DFT results

Compound	Symmetry	Theory	Remark	Formation energy per atom [eV/atom]	experiment
HfTiLi2	P4mm	DFT (r2SCAN)	-	0.14	-
Cd2Ga2O5	R3m	MACE-MPA-0+D3(BJ) (machine-learned potential)	-	-1.56	-
SrAuSi	I-4m2, no. 119	TM	-	-0.55	-
In2Ga2AlAs5	I-4m2, no. 119	r²SCAN+rVV10	-	-0.42	-
Ti4GeSiC2	P-6m2, no. 187	PET-OMat-S (machine-learned potential)	-	-0.83	-
AlSnSe2	I4/mcm	revTPSS	doubtful: it includes the strain energy of another functional's geometry	-0.62	-
Ag2Ga2S3Te	C2, no. 5	hybrid DFT (HSE06)	-	-0.54	-
Mg4PdIn	I422	rMS-RPBEl	-	-0.30	-
IrC2	Immm	DFT (LDA)	-	1.04	-
Y3AgGa2	P4/mmm, no. 123	r²SCAN+D3(BJ)	-	-0.57	-
RhAlBr6	C2, no. 5	N12	doubtful: it includes the strain energy of another functional's geometry	-0.74	-
Ba2Cu2STeSe	Cm, no. 8	vdW-DF-cx	-	-1.23	-
AuCuBr6	R-3, no. 148	rev-vdW-DF2	-	-0.36	-
Pb2CdSnTe4	P4mm, no. 99	PET-OMAD-S (machine-learned potential)	-	-0.31	-
BaMgAg	P4/nmm, no. 129	WC	-	-0.21	-
CSi9	Imm2	DFT-PBEsol	-	0.10	-
cubic caesium cadmium chloride	-	hybrid DFT (HSE06)	-	-1.60	CsCdCl3 (6-layer polytype, P63/mmc): formation enthalpy -873 kJ/mol (powder, 298.1 K, solution calorimetry)
Ca2O5I	C2, no. 5	hybrid DFT (HSE06)	-	-1.64	-
Ba2Mn2Ni2SbAs3	C2, no. 5	vdW-DF-cx	doubtful: it includes the strain energy of another functional's geometry	-0.59	-
PdZn3	Cmcm, no. 63	SG4	-	-0.31	-
Pb3SnSeTe3	P4/mmm, no. 123	SCAN	-	-0.37	-
MgYRh4	F-43m, no. 216	DFT (r2SCAN)	-	-0.56	-
RbVOBr4	C2, no. 5	WC	doubtful: it includes the strain energy of another functional's geometry	-1.44	-
LaRuIrB2	I-4m2, no. 119	DFT-PBEsol	-	-0.59	-